When TiTaRe2 in Pmmm (+2% biaxial strain in the (010) plane, other dimensions held) is calculated with PET-OMAD-S (machine-learned potential), the strain energy per atom is 19.36 meV per atom and the average in-plane stress (tensile positive) is 9.674 GPa.
We ran r²SCAN on monoclinic ordered Ga₀.₆In₀.₂Al₀.₂N in Cm, no. 8 and found that its density is 6.668 g/cm^3, its avg. NN distance rNN is 1.998 angstrom, its a-axis length is 10.04 angstrom, its unit-cell parameter b is 2.896 angstrom, its c-axis lattice parameter is 7.665 angstrom and its β (conventional cell) is 109.8 deg.
When tetragonal ordered AlP₀.₅As₀.₅ in P4̄m2, no. 115 (P4̄m2 ordered phase, 22% dissimilar pairs) is calculated with GFN1-xTB (tight binding), the volume per atom is 22 A^3/atom.
We ran GGA-PBE on delta1-MoN and found that its elastic stiffness coefficient c13 is 218.9 GPa, its elastic stiffness coefficient c33 is 720.9 GPa, its elastic stiffness coefficient c44 is 114.1 GPa, its νH is 0.293, its polycrystalline longitudinal sound velocity is 7.976 km/s and its polycrystalline shear wave velocity is 4.311 km/s.
We ran PBE+D3(BJ) on hexagonal InVS₂Se₂ in P6̄m2, no. 187 and found that its a-axis length is 3.359 angstrom, its c-axis lattice parameter is 12.31 angstrom, its density is 5.356 g/cm^3 and its avg. NN distance rNN is 2.563 angstrom.
We ran optB88-vdW on orthorhombic BaPbSn₂O₆ in Amm2, no. 38 ((001) in-plane biaxial strain of +3%, no out-of-plane cell relaxation) and found that its strain energy per atom is 23.14 meV per atom and its average in-plane stress (tensile positive) is 7.755 GPa.
We ran PET-OMat-S (machine-learned potential) on GeSc2Se4 in I-4m2 (remark: without LO-TO splitting) and found that its highest Γ-point phonon frequency is 252 cm-1.
When Hf2TiTaO8 in P2 is calculated with GGA-PBEsol, the net magnetization is 0.1 Bohr magnetons per atom.
When monoclinic ordered Mg₀.₅Cd₀.₂₅Zn₀.₂₅O in C2/m, no. 12 is calculated with GGA-PBEsol, the energy relative to the ordered R3̄m structure is 14.51 meV per atom.
When rhombohedral PtTe in R3̄m, no. 166 is calculated with GGA-PBE (remark: doubtful: it includes the strain energy of another functional's geometry), the formation energy per atom is -0.3 eV/atom.
When monoclinic ordered Hf₀.₅Ti₀.₅Si in P2₁/m, no. 11 (-1.6% (001) biaxial strain) is calculated with DFT-LDA, the electronic density of states near the Fermi level (within about 0.2 eV) is 0.279 states/eV per atom.
When Zr in Ibam is calculated with r²SCAN, the electronic density of states near the Fermi level (within about 0.2 eV) is 1.008 states/eV per atom and the energy relative to bcc is -111.6 meV per atom.
When trigonal MgGeN₂ in P3m1, no. 156 (-2% (0001) biaxial strain) is calculated with GGA-PBEsol, the effective mass of electrons is 0.14 m_e.
We ran DFT-LDA on tetragonal CdSnO₂ in P4mm, no. 99 and found that its formation energy per atom is -1.2 eV/atom.
We ran SevenNet-l3i5 (machine-learned potential) on monoclinic ordered CoPdGe₀.₅Si₁.₅ in Pm, no. 6 and found that its volume per atom is 14 A^3/atom.
We ran r²SCAN on BiSb3Se2Te4 in Imm2 (at 0.5 GPa) and found that its first-shell Se bond distance (max.) is 3.183 angstrom and its volume change is -1.327 %.
We ran GGA-PBE on trigonal In₂AlN₃ in P3m1, no. 156 and found that its formation energy per atom is -0.4 eV/atom.
We ran DFT-LDA on tetragonal KLaZr₂O₆ in I4̄2m, no. 121 (at 1.5 gigapascals) and found that its volume per atom is 13 A^3/atom.
When trigonal ordered SnS₁.₅Se₀.₅ in P3̄m1, no. 164 (keeping the Mo₂S₃Se lattice) is calculated with optB86b-vdW, the electronic density of states near the Fermi level (within about 0.4 eV) is 0.408 states/eV per atom.
When hexagonal Mg₂Sn in P6₃/mmc, no. 194 (keeping the Ti₂Sn lattice) is calculated with RPBE (remark: doubtful), the electronic density of states near the Fermi level (within about 0.2 eV) is 0.230 states/eV per atom.
When rhombohedral ordered ScGa₀.₅Al₀.₅O₃ in R3, no. 146 is calculated with GGA-PBEsol, the minimum optical phonon frequency ω_min at the Γ point (imaginary modes negative) is 196.2 cm-1 and the ⟨ε∞⟩ is 4.414.
We ran PET-OMat-S+D3(BJ) (machine-learned potential) on tetragonal ordered In₀.₅Al₀.₅P in P4̄m2, no. 115 (+1.6% axial strain in the [001] direction) and found that its strain energy per atom is 1.175 meV per atom and its uniaxial tensile stress (negative in compression) is 1.068 GPa.
When trigonal VSSe in P3m1, no. 156 is calculated with r²SCAN+rVV10 (remark: doubtful), the electronic density of states near the Fermi level (within about 0.2 eV) is 0.379 states/eV per atom and the maximum local spin moment is 1.086 Bohr magnetons.
We ran PW91 on cubic Li₂RhGa in F4̄3m, no. 216 and found that its volume per atom is 14 A^3/atom. When it is measured, the volume is 13.72 Å³/atom (diffraction).
We ran GGA-PBEsol on monoclinic Hf₄CN₃ in C2/m, no. 12 (starting from C2/m structure 1) and found that its formation energy per atom is -1.8 eV/atom.
When an atomically thin sheet of ZrSeTe is calculated with HSE03, the calculated energy gap is 0.0 eV.
We ran r²SCAN on orthorhombic SrLaCuO₄ in Cmmm, no. 65 ((001) in-plane biaxial strain of -2.4%, no out-of-plane cell relaxation) and found that its electronic density of states near the Fermi level (within about 0.4 eV) is 0.239 states/eV per atom, its strain energy per atom is 17.58 meV per atom and its average in-plane stress (tensile positive) is -9.079 GPa.
We ran GGA-PBEsol on monoclinic AgZn₂GaO₄ in P2/m, no. 10 and found that its volume per atom is 11 A^3/atom.
We ran Stillinger-Weber (force field) on trigonal Zn₃S₂Se in P3m1, no. 156 (+4.5% (0001) biaxial strain) and found that its volume per atom is 22 A^3/atom.
When tetragonal TaSbO₅ in I4mm, no. 107 (at 20 gigapascals) is calculated with GGA-PBEsol, the volume per atom is 16 A^3/atom.
When trigonal Na₃ClI₂ in P3̄m1, no. 164 is calculated with PBE+D3, the formation energy per atom is -1.7 eV/atom.
We ran PET-OMat-S (machine-learned potential) on cubic CdGa₂S₄ in Fd3̄m, no. 227 (remark: without LO-TO splitting) and found that its highest Γ-point phonon frequency is 371 cm-1. As measured, CdGa2S4 (I-4) has a highest zone-centre phonon of 363 cm⁻¹ (single crystal, room-temperature Raman).